Calculated properties

We ran SCAN0 on Hg2Cd2S2TeSe (P1, no. 1) (remark: doubtful: it includes the strain energy of another functional's geometry) and found that its ΔE vs. R3m order is -11.39 meV atom⁻¹. When HfV2NiSi2 (R-3m, no. 166) is calculated with GGA-PBEsol, the average volume per atom is 16.1 Å³ per atom. When purple plague (AuAl2) (Fm-3m) (+1% uniaxial strain along [110]) is calculated with r²SCAN, the average volume per atom is 18.1 Å³ per atom. In experiments on unstrained AuAl2 (Fm-3m), the volume is 18.00 Å³/atom (diffraction). When Al3BNAs3 (Cm) is calculated with PET-MAD-S 1.6 (machine-learned potential), the E_form is -0.33 eV per atom. When BaCaAg2As2 (P-3m1, no. 164) (uniaxial ε_[11-20] = +1.5%, ε⊥ = 0) is calculated with BEEF-vdW, the strain-induced change in total energy is 1.758 meV atom⁻¹ and the uniaxial stress (tension positive) is 1.473 GPa. We ran HSE on HfW2N3 (P2_1/m, no. 11) and found that its E_form is -0.52 eV per atom. We ran PET-OMat-S (machine-learned potential) on RhCuIn3 (I4mm) and found that its E_form is -0.07 eV per atom. We ran HSE on Fr2NaLiSe2 (P-4m2, no. 115) (uniaxial ε_[100] = +3%, ε⊥ = 0) and found that its calculated Eg is 2.57 eV. We ran DFT-LDA on C10H6Se2 (P-1, no. 2) (external pressure of 0.5 GPa) and found that its harmonic mean of the directional hole effective masses is 2.076 m₀. We ran HSE on GdAu2Li (Fm-3m) and found that its E_form is -0.64 eV per atom. When Sr2HfO4 (I4/mmm, no. 139) (external pressure of 15 GPa) is calculated with GGA-PBEsol, the average volume per atom is 13.7 Å³ per atom. We ran AM05 on face-centered cubic Pd (+1.5% (111) biaxial strain) and found that its N(E) within ~0.2 eV of EF is 2.215 states/eV per atom, its average vF is 2.964 10⁵ m/s, its strain-induced change in total energy is 5.727 meV atom⁻¹ and its mean in-plane stress σ∥ (positive = tensile) is 4.200 GPa. When Sr2CaNAs (P4/mmm) is calculated with HSE, the calculated Eg is 0.94 eV. When wurtzite CdO (P6_3mc, no. 186) (uniaxial [11-20] strain of +1%) is calculated with AM05, the average volume per atom is 16.4 Å³ per atom. Experimentally, unstrained CdO (Fm-3m) has a volume of 12.94 Å³/atom (diffraction). We ran rVV10 on C10H6Tl2F4N4 (C2/m) (at 3 GPa) (remark: doubtful) and found that its harmonic mean of the directional hole effective masses is 2.206 m₀. When SnHfMoS6 (P3m1) (at 4 GPa) is calculated with rev-vdW-DF2, the N(E) within ~0.2 eV of EF is 0.206 states/eV per atom.